DFT results

compound & symmetry & system & measured & functional & remark & result \\
\hline
monoclinic nickel tungstate & - & temperature: 300 & - & HSE & without scattering by spins & highest principal lattice thermal conductivity at 300 K from the Peierls–Boltzmann equation with the HSE06 hybrid functional 10.50 W/m-K; average isotopically pure lattice thermal conductivity at 300 K (BTE, HSE06) 7.83 W/m-K; 300 K lattice thermal conductivity (LTC) along a from the Peierls–Boltzmann equation using HSE06 7.14 W/m-K; phononic thermal conductivity κ_ph parallel to the crystallographic b axis at 300 K from the BTE at the HSE06 level 5.68 W/m-K; lattice thermal conductivity along the c axis at 300 K (BTE, HSE06) 10.50 W/m-K \\
ScAsS & Pnma, orthorhombic & temperature: 300 & - & Boltzmann equation in r²SCAN & - & BTE-calculated mean phonon thermal conductivity κ_ph at 300 K using the r²SCAN functional 4.58 W/m-K; lattice thermal conductivity along the least conductive direction at 300 K (r2SCAN) 1.95 W/m-K; maximum-to-minimum directional phonon thermal conductivity ratio at 300 K from the r²SCAN functional 3.96; mean phonon Γ/ω (r2SCAN, 300 K) 1.2 %; fractional contribution of intermode tunnelling to κ_ph at T = 300 K from the phonon Boltzmann equation in r2SCAN 3.89 % \\
(110) La3Co2TlSn6 surface & Cmmm, orthorhombic & - & - & r²SCAN+rVV10 & - & workfunction 3.98 eV \\
Ca2BeN2 & C2/m, monoclinic & - & - & r²SCAN & - & bulk elastic modulus 71 GPa \\
(001) Ta2Au surface & P4_2/mnm, tetragonal & - & - & r²SCAN & - & workfunction 4.27 eV \\
Ag2Zn3 & C2/m & - & - & r²SCAN+rVV10 & - & density 9.14 g/cm^3; energy above the convex hull of competing phases 26 meV atom⁻¹; cohesive energy 2.31 eV atom⁻¹; DOS at the Fermi level 0.21 per eV per atom \\
La2Ni3Ga & P6_3/mmc, hexagonal & - & - & GGA-PBEsol & - & shear elastic modulus 15 GPa; Young's modulus 44 GPa \\
La4Co3O9 & Pnma & - & - & r²SCAN+U & - & ΔH_f -2.80 eV atom⁻¹ \\
rock-salt LaAs & Fm-3m & - & - & G0W0 from HSE06 with spin-orbit coupling & - & E_inv (G0W0, negative for inverted bands) 0.34 eV; class margin from G₀W₀ quasiparticle energies 0.34 eV \\
K3AlTe3 & P2_1/c, monoclinic & - & - & Boltzmann equation in r²SCAN & - & fractional contribution of intermode tunnelling to κ_ph at T = 300 K from the phonon Boltzmann equation in r2SCAN 28.59 %; highest-to-lowest directional ratio of lattice thermal conductivity κ_l at 300 K obtained by solving the BTE with r2SCAN force constants 1.26; lattice thermal conductivity along the least conductive direction at 300 K (BTE, r2SCAN) 0.35 W/m-K; average relative linewidth ⟨Γ/ω⟩ at 300 K from the r2SCAN phonon Boltzmann equation 4.82 %; r²SCAN-calculated mean κ_ph at 300 K 0.383 W/m-K \\
(110) double perovskite barium magnesium tungstate surface & - & - & - & r²SCAN & - & surface energy σ 1.16 J m-2 \\
In2Te2S & Cc, monoclinic & temperature: 300 & - & Boltzmann equation in r²SCAN+rVV10 & - & BTE-calculated mean phonon thermal conductivity κ_ph at 300 K using the r²SCAN functional 2.21 W/m-K; lattice thermal conductivity along the least conductive direction at 300 K (BTE, r2SCAN) 1.60 W/m-K; highest-to-lowest directional ratio of lattice thermal conductivity κ_l at 300 K obtained by solving the BTE with r2SCAN force constants 1.82; average relative linewidth ⟨Γ/ω⟩ at 300 K from the r2SCAN phonon Boltzmann equation 1.80 %; fractional contribution of intermode tunnelling to κ_ph at T = 300 K from the phonon Boltzmann equation in r2SCAN 2.35 % \\
Cu2MgSiS4 & I-42m, tetragonal & - & - & r²SCAN+rVV10 & - & net magnetization 0.00 μB/atom \\
(100) Nb3SeS3 surface & P2_1/m, monoclinic & - & - & r²SCAN+rVV10 & - & surface energy σ 0.94 J m-2 \\
ZrCoBe & Pnma & - & - & r²SCAN & - & ΔH_f -0.25 eV atom⁻¹ \\
Ag3SbS4 & Pmn2_1, orthorhombic & - & - & r²SCAN & - & ΔH_f -0.18 eV atom⁻¹ \\
YMg2In3 & Immm & - & - & r²SCAN & the magnetic order is undecided & maximum local magnetic moment 0.16 μB; volume magnetization μ_0M 0.03 T; abs((N_↑ − N_↓)/(N_↑ + N_↓)) at E_F 18 % \\
scheelite-type yttrium orthovanadate & - & - & - & r²SCAN & - & highest principal lattice thermal conductivity (LTC) at 300 K from an r2SCAN phonon BTE calculation 8.00 W/m-K \\
zincblende magnesium telluride & - & - & MgTe (phase not stated): cohesive energy 2.86 eV per atom (heats of formation); MgTe (wurtzite, P63mc): density 3.85 g/cm³ & r²SCAN & - & density 3.73 g/cm^3; energy above the convex hull of competing phases -524 meV atom⁻¹; cohesive energy 3.05 eV atom⁻¹ \\
kesterite Cu2ZnGeS4 & I-4 & gap: own, wavelength: 589, thickness: 500 & refractive index 2.65 (at 886 nm, variable-angle spectroscopic ellipsometry) & r²SCAN with independent particles and r²SCANh's gap, at long wavelengths & - & zero-frequency IPA refractive index n(0) 2.689; independent-particle birefringence Δn in the long-wavelength limit 0.015 \\
cadmium diphosphide (CdP2) & Pna2_1, orthorhombic & (100) facet & - & r²SCAN & - & ionization potential 4.81 eV \\
ordered Ge0.75Si0.25O2 & P3_221, trigonal & - & - & r²SCANh & - & volume per atom 13.3 A^3/atom \\
magnesium cyanamide (MgCN2) & R-3m, rhombohedral & - & - & r²SCAN & - & volume per atom 11.0 A^3/atom \\
CuSbSe & Pmn2_1, orthorhombic & - & - & r²SCAN & - & ΔH_f -0.10 eV atom⁻¹ \\
TbPdCu4 & F-43m, cubic & - & - & r²SCAN & - & volume per atom 14.3 A^3/atom \\
B2 SrCd & - & - & - & r²SCAN & - & density 5.04 g/cm^3; energy above the convex hull of competing phases -14 meV atom⁻¹; cohesive energy 1.77 eV atom⁻¹; DOS at the Fermi level 0.69 per eV per atom \\
SrSiO3 & R-3m & - & - & HSE & - & theoretical min. direct gap 6.71 eV \\
PrAgSb2 & P4/nmm, tetragonal & - & - & r²SCAN & - & shear elastic modulus 35 GPa; Young's modulus 89 GPa \\
Ag2HgSiTe3Se & Cm, monoclinic & - & - & ensemble Monte Carlo (on r²SCAN's valleys corrected by HSE06) & with imaginary phonons left out & relative decrease in electron velocity between the peak-velocity field and twice that field 5 %; electron peak velocity v_peak 0.68 10⁷ cm/s; E-field to attain 90% of max. electron velocity 12 kV/cm; electron mobility parallel to the electric field (Monte Carlo) 830 cm2/V·s; average electron energy at 20 kV/cm 0.118 eV; average electron velocity over the first 50 nm at 20 kV/cm 0.86 10⁷ cm/s \\
Sc2GeTe & R-3m, rhombohedral & - & - & r²SCAN+rVV10 & - & density 5.21 g/cm^3; energy above the convex hull of competing phases 20 meV atom⁻¹; cohesive energy 4.95 eV atom⁻¹; DOS at the Fermi level 0.14 per eV per atom \\
Pd2AsTe & P-6m2 & - & - & r²SCAN & - & net magnetization 0.00 μB/atom \\
MgHgTe2 & I-42d & temperature: 300, mass of: Mg, mass: 200.6 & - & Boltzmann equation in the hybrid HSE06, with Mg's mass set to 200.6 & - & average κ_L at 300 K (HSE06 BTE, one element's mass modified) 1.93 W/m-K; κ_L along the highest-κ_L direction with one element's mass modified (BTE, HSE06, 300 K) 1.93 W/m-K; HSE06 Boltzmann-transport lattice thermal conductivity κ_l along the poorest-conducting direction at 300 K after mass substitution on one element 1.92 W/m-K; lattice thermal conductivity anisotropy ratio κ_max/κ_min at 300 K (BTE, HSE06, one element's mass changed) 1.01; average isotopically pure lattice thermal conductivity at 300 K (BTE, HSE06, atomic mass of one element changed) 1.94 W/m-K; HSE06-BTE average phonon linewidth normalized by frequency at 300 K with mass substitution on one element 3.50 % \\